Calculated properties

* Ge2NBr (Pmn21), sheet, 1 layer: PBE0@PBE electron affinity χ 3.90 eV
* tetragonal Al₃P₂As(1 0 0) surface (No. 119), 7.9 Å thin film: r2SCAN+D3(BJ) electron affinity χ 4.26 eV
* lead(II) selenide (PbSe), (110) slab, film thickness ~13 Å: LDA electron affinity χ 4.19 eV
* orthorhombic In₂NP(1 1 0) surface (No. 26), 6.6 Å thin film: WC electron affinity χ 4.10 eV
* indium(III) arsenide (InAs), (110) slab, approximately 9 Å thick, with P on the outermost As sites: PBEsol electron affinity χ 4.22 eV
* orthorhombic Al₂PAs(1 1 0) surface (No. 31), 6.8 Å thin film: PBE electron affinity χ 3.64 eV
* trigonal MgZn₂Te₃(112̄0) surface (No. 156), 6.7 Å thin film: r2SCAN+rVV10 electron affinity χ 3.49 eV
* tetragonal strontium titanium oxide(1 0 0) surface, 8.3 Å thin film: HSE06 electron affinity χ 3.18 eV; vs experiment: SrTiO3 (perovskite, Pm-3m): electron affinity 4.1 eV (single crystal)
* trigonal Cd₂ZnS₂Se(112̄0) surface (No. 156), 4.1 Å thin film: PBE electron affinity χ 3.79 eV
* InGa2As2Sb (P3m1), (11-20) surface, 8.5 Å film: r2SCAN+D3(BJ) (remark: doubtful: the k-points may have missed a band edge, or a crossing of bands) electron affinity χ 3.81 eV
* GeSc2SeTe3 (Imm2), (010) surface, 14.5 Å film: LDA electron affinity χ 4.44 eV
* Rh2O3(II)-type indium sesquioxide(0 1 0) surface, 5.5 Å thin film: PBE0@PBE electron affinity χ 5.24 eV; vs experiment: In2O3 (Ia-3): electron affinity 4.45 eV
* monoclinic zinc tungsten oxide (ZnWO₄) (No. 13), (0 1 0)-oriented surface, 17.5 Å thin film: PBEsol electron affinity χ 4.43 eV
* GeSb2Te4 (R3m), sheet, 2 layers: r2SCAN+rVV10 (remark: doubtful) electron affinity χ 5.16 eV
* triclinic AuH₄CoO₄ (No. 2), free-standing 2D crystal, 1 monolayer: PBEsol electron affinity χ 2.93 eV
* trigonal WSeTe (No. 164), free-standing 2D crystal, 4-layer-thick film: rev-vdW-DF2 electron affinity χ 3.67 eV